[HSE06] Sc6SbSe5 (C2/m): computed band gap = 0.00 eV
[HSE12s] Zr4NbC4 (I4/m), (001) face, 4.7 Å thick film: computed band gap = 0.00 eV
[HSE06] MgCu2I4 (I-42m): computed band gap = 3.32 eV
[BLYP] Zr3Sn (Pm-3m): computed band gap = 0.00 eV [expt.: Zr3Sn (A15, Pm-3n): band gap = 0 eV (a metal, no gap)]
[BLYP] Co3Cu4 (Imm2), (010) face, 8.9 Å thick film: computed band gap = 0.00 eV
[HISS] LuAgTe2 (P-42_1m), (100) face, 10.3 Å thick film: computed band gap = 1.65 eV
[r2SCAN] Y5Sc3P8 (R-3m): computed band gap = 0.00 eV
[HSE06] Rb2PdO2 (Cmc2_1): computed band gap = 3.07 eV
[LDA] TaNbN (Cm): computed band gap = 0.00 eV
[HSEsol] CaMgAu2 (R-3m), (11-20) surface, 4.7 Å film: computed band gap = 0.00 eV
[r²SCAN+D3(BJ)-ATM] Na2PtS2 (Immm): computed band gap = 0.95 eV
[PBEsol] NaCuAgPS4 (I-4): computed band gap = 1.57 eV
[r2SCAN] TiAgIn (C2/m), (100) face, 14.3 Å thick film: computed band gap = 0.00 eV
[vdW-DF3-opt1] C40 TaGe2, (11-20) face, 4.1 Å thick film: computed band gap = 0.00 eV [expt.: bulk TaGe2 (C40, P6222): band gap = 0 eV (a metal, no gap)]
[r2SCAN] SrPb3 (Pm-3m): computed band gap = 0.00 eV [expt.: band gap = 0 eV (a metal, no gap)]
[r2SCAN] V4Pd (Fmmm), (010) face, 4.2 Å thick film: computed band gap = 0.00 eV
[HSE12s] RbCl3 (P-1), (100) face, 11.0 Å thick film: computed band gap = 3.76 eV
[HSE06] Mg3Ag2Ga4Al2 (P-3m1), (0001) face, 12.2 Å thick film: computed band gap = 0.00 eV
[PBE0] SrGa2Te4 (Cccm): computed band gap = 1.74 eV [expt.: SrGa2Te4 (I4/mcm): band gap = 0.93 eV (powder, 295 K, diffuse reflectance)]
[HSE06] In3BAs2Sb2 (Cm), (010) face, 8.4 Å thick film: computed band gap = 1.25 eV
[HSE06] In2AlN2P (Imm2), (010) face, 10.0 Å thick film: computed band gap = 0.00 eV
[r2SCAN] VSb3Se8 (R-3m), sheet, 1 layer: computed band gap = 0.00 eV
[LDA] AgCu2Al (P4mm), (110) face, 6.5 Å thick film: computed band gap = 0.00 eV
[LDA] MgPtAs (F-43m), (110) face, 10.7 Å thick film: computed band gap = 0.00 eV
[HSE06+D3] ordered Hf0.5Zr0.5S1.5Se0.5 (C2/m), 2D sheet, layer count 2: computed band gap = 1.54 eV
[HSE06] BaMgS2 (Pnma), (100) surface, 3.6 Å film: computed band gap = 3.28 eV
[HSE06] Ag2SnS2Se (Cmc2_1): computed band gap = 1.14 eV
[HSE06] Ta3Nb4Co6 (R-3m), (10-11) face, 12.6 Å thick film: computed band gap = 0.00 eV
[HSE06] ordered Sc2Sn0.25Si0.25Ge0.5S (C2/m): computed band gap = 0.00 eV
[HSE06] ordered Hg0.25Zn0.75S0.75Se0.25 (R3m), (11-20) face, 9.8 Å thick film: computed band gap = 2.47 eV
[HSE06] Cu2CdGeS3Se (Cm), (010) face, 3.9 Å thick film: computed band gap = 2.83 eV
[HSE06] Ga4AsP2Bi (P-42m): computed band gap = 0.53 eV